compound & space group & case & experiment & theory & result \\
\hline
monoclinic ordered GeS0.25Se0.75 & Pm, no. 6 & under uniaxial strain of +0.5% in the [010] direction & GeS0.25Se0.75 (alloy, Pnma): band gap = 1.27 eV (nanostructure, diffuse reflectance) & PBE & computed band gap 0.76 eV \\
wurtzite AlSb & - & -0.75% (10-10) biaxial strain & - & PET-MAD-S 1.6+D3(BJ) (machine-learned potential) & lowest optical phonon at the zone centre (negative if imaginary) 46.33 cm⁻¹ \\
orthorhombic CuIPZn & Pmm2, no. 25 & at a pressure of 1 GPa & - & vdW-DF-C09 & density of states within about 0.2 eV of the Fermi level 0.358 states/eV per atom; mean Fermi velocity 4.480 10⁵ m/s \\
monoclinic HfPtSe2Te2 & P2/m, no. 10 & at a pressure of 1 GPa & - & PBE+D3(BJ) & volume 24.3 Å³/atom \\
umangite (Cu3Se2) & - & +0.75% (001) biaxial strain & - & PBE & density of states within about 0.2 eV of the Fermi level 0.839 states/eV per atom \\
ZrTe2 & P-3m1 & - & - & LDA+SOC & density of states within about 0.2 eV of the Fermi level 0.357 states/eV per atom; mean Fermi velocity 5.075 10⁵ m/s \\
PbCdSSe & P3m1 & - & - & HSE06@PBE & computed smallest direct gap 1.291 eV \\
rhombohedral ordered Ge0.9Si0.1 & R3m, no. 160 & - & - & Tersoff (force field) & shear modulus (Hill average) 57.81 GPa; Young's modulus (Hill average) 139.0 GPa; elastic constant C11 160.6 GPa; elastic constant C12 40.04 GPa; elastic constant C13 32.91 GPa; elastic constant C33 167.3 GPa \\